Simulation summary

[DFT (r2SCAN)] diniobium carbide (P-3m1), (0001) in-plane biaxial strain of -1%: cell volume per atom = 13.9 A^3/atom
[PET-OMAD-S (machine-learned potential)] rock salt lead telluride: cell volume per atom = 33.4 A^3/atom [observed: volume = 33.61 Å³/atom (298 K, diffraction)]
[SevenNet-l3i5 (machine-learned potential)] SiGe9 (Imm2): cell volume per atom = 23.4 A^3/atom
[DFT (PBEsol)] MnCoSeTe (P3m1), under uniaxial strain of +1% in the [0001] direction: cell volume per atom = 16.9 A^3/atom